Ba2CuBiO6 (I4/mmm)
functional: r2SCAN
lattice constant a: 5.698 Å
lattice constant c: 8.742 Å

chalcopyrite MgSiP2 (I-42d), Re substituting for Mg, 10% Re
functional: r2SCAN
lattice constant a: 5.648 Å
lattice constant c: 10.37 Å
mean distance from the doped site to its 4 nearest neighbours: 2.321 Å
change in volume per atom: -0.912 %

Ga4TeSe3 (P6_3mc), Ge_{Ga} center (site 1 of 4), 4.17% Ge-doped
functional: r2SCAN+D3(BJ)
lattice constant a: 3.850 Å
lattice constant c: 32.52 Å
mean distance from the doped site to its 4 nearest neighbours: 2.550 Å
change in volume per atom: 0.346 %

YNiAl5 (P4/mmm), Hf_{Y} center, 25% Hf-doped
functional: r2SCAN
lattice constant a: 4.173 Å
lattice constant c: 6.759 Å
mean distance from the doped site to its 12 nearest neighbours: 2.910 Å
change in volume per atom: -1.982 %

La2Ir4InAs3 (P-4m2)
functional: r2SCAN
lattice constant a: 4.188 Å
lattice constant c: 11.01 Å

orthorhombic ZnGeN2 (Pna21), Au substituting for Zn, 1 in 8
functional: r2SCAN
lattice constant a: 5.463 Å
lattice constant b: 6.524 Å
lattice constant c: 5.197 Å
mean distance from the doped site to its 4 nearest neighbours: 2.243 Å
change in volume per atom: 2.031 %

TlSnCl3 (thallium tin trichloride) (P-1), Bi_{Sn} center, 1 in every 6 substituted
functional: rVV10
lattice constant a: 4.375 Å
lattice constant b: 8.183 Å
lattice constant c: 8.710 Å
mean distance from the doped site to its 5 nearest neighbours: 2.893 Å
change in volume per atom: 1.704 %

M-type lutetium tantalate (C2/c), Pb_{Lu} center, 1 in every 4 substituted
functional: r2SCAN
lattice constant a: 6.968 Å
lattice constant b: 10.97 Å
lattice constant c: 5.053 Å
mean distance from the doped site to its 8 nearest neighbours: 2.420 Å
change in volume per atom: 2.438 %

TaNbN2 (P-3m1), S substituting for N, 12.5% S
functional: r2SCAN
lattice constant a: 2.968 Å
lattice constant c: 5.986 Å
mean distance from the doped site to its 6 nearest neighbours: 2.372 Å
change in volume per atom: 5.433 %

Ca3MgN (Pm-3m), P substituting for N, 1 in 7
functional: r2SCAN
lattice constant a: 5.077 Å
mean distance from the doped site to its 6 nearest neighbours: 2.787 Å
change in volume per atom: 4.707 %

Co3Ni4Cu (P4mm), Rh_{Co} center (next to 8 Co and 4 Cu), 16.7% Rh-doped
functional: PBEsol
lattice constant a: 2.469 Å
lattice constant c: 14.11 Å
mean distance from the doped site to its 12 nearest neighbours: 2.520 Å
change in volume per atom: 2.305 %

Rh3NiAl4 (P4/mmm)
functional: r2SCAN
lattice constant a: 2.964 Å
lattice constant c: 11.70 Å
density: 7.675 g/cm³
mean distance to the nearest neighbour: 2.546 Å
mean distance from Ni to its 8 nearest neighbours: 2.499 Å

CaSn2Bi2 (P21/m)
functional: PBEsol
remark: doubtful: the k-mesh, or the interpolation on it, may be too coarse
lattice constant a: 4.816 Å
lattice constant b: 4.596 Å
lattice constant c: 13.10 Å

InB4N4P (R3m)
functional: r2SCAN
lattice constant a: 2.876 Å
lattice constant c: 36.78 Å

InAlPAs (Pmm2)
functional: HSE06
lattice constant a: 4.080 Å
lattice constant b: 4.092 Å
lattice constant c: 11.59 Å
density: 4.252 g/cm³
mean distance to the nearest neighbour: 2.478 Å
shortest distance between two atoms: 2.406 Å

GeSbTe3, P substituting for Sb in a sheet, 1 in 8
functional: r2SCAN
lattice constant a: 4.118 Å
lattice constant b: 7.038 Å
height between the outermost atoms: 7.290 Å
mean distance from the doped site to its 6 nearest neighbours: 2.881 Å
change in area per atom: -0.793 %

β-PbO2 (P42/mnm), Se substituting for O, 1 in 16
functional: r2SCAN
lattice constant a: 5.101 Å
lattice constant c: 3.452 Å
mean distance from the doped site to its 3 nearest neighbours: 2.619 Å
change in volume per atom: 5.526 %

NbW2Mo (F-43m)
functional: r2SCAN
lattice constant a: 6.384 Å

wolframite-type MgMoO4 (P2/c)
functional: r2SCAN
lattice constant a: 4.682 Å
lattice constant b: 5.694 Å
lattice constant c: 4.888 Å
β of the conventional cell: 90.03 °

elpasolite K2NaFeF6
functional: r2SCAN
lattice constant a: 8.270 Å
expt.: a = 8.323 Å (elpasolite, X-ray diffraction)

CaCu4Al8 (C2/m)
functional: r2SCAN
lattice constant a: 10.15 Å
lattice constant b: 8.771 Å
lattice constant c: 5.099 Å

Ca3Mg2Ag (C2/m)
functional: r2SCAN
lattice constant a: 5.449 Å
lattice constant b: 16.31 Å
lattice constant c: 7.845 Å

double perovskite La2ZnPtO6
functional: HSE06
lattice constant a: 5.565 Å
lattice constant b: 5.725 Å
lattice constant c: 9.670 Å
expt.: a = 5.594, b = 5.688 Å (X-ray powder Rietveld, on the paper's own axes)

CdZn3Se2Te2 (P3m1), Hg_{Cd} center, 1 in every 4 substituted
functional: r2SCAN
lattice constant a: 4.225 Å
lattice constant c: 14.05 Å
mean distance from the doped site to its 4 nearest neighbours: 2.738 Å
change in volume per atom: 0.064 %

Hf2Ni4ZnIn, (10-10)-cut slab, ~7 Å thick
functional: PBEsol
lattice constant a: 4.151 Å
lattice constant b: 7.868 Å
mean distance to the nearest neighbour: 2.405 Å
height between the outermost atoms: 5.820 Å

Sb6TeO12 (R-3)
functional: HSE06+D3
lattice constant a: 10.98 Å
lattice constant c: 9.096 Å
density: 5.507 g/cm³
mean distance to the nearest neighbour: 1.961 Å
mean distance from Sb to its 3 nearest neighbours: 1.991 Å

PtPd2Ni5 (Pmm2)
functional: r2SCAN
lattice constant a: 3.599 Å
lattice constant b: 3.714 Å
lattice constant c: 7.418 Å

BaFe2Si2 (I4/mmm)
functional: r2SCAN
lattice constant a: 4.070 Å
lattice constant c: 11.53 Å
density: 5.310 g/cm³
mean distance to the nearest neighbour: 2.481 Å
shortest distance between two atoms: 2.228 Å

SrScPt2In (I-4m2), Zr_{Sc} center, 1 in every 5 substituted
functional: r2SCAN
lattice constant a: 4.370 Å
lattice constant c: 12.00 Å
mean distance from the doped site to its 8 nearest neighbours: 2.917 Å
change in volume per atom: 0.239 %

BaNi2Al9 (P6/mmm)
functional: r2SCAN
lattice constant a: 7.904 Å
lattice constant c: 3.958 Å
expt.: a = 7.93, c = 3.96 Å (single crystal, X-ray diffraction)

tetragonal double perovskite barium holmium tantalate
functional: PBEsol
lattice constant a: 5.912 Å
lattice constant c: 8.439 Å

HgZnSTe (P-4m2)
functional: r2SCAN
lattice constant a: 4.234 Å
lattice constant c: 12.08 Å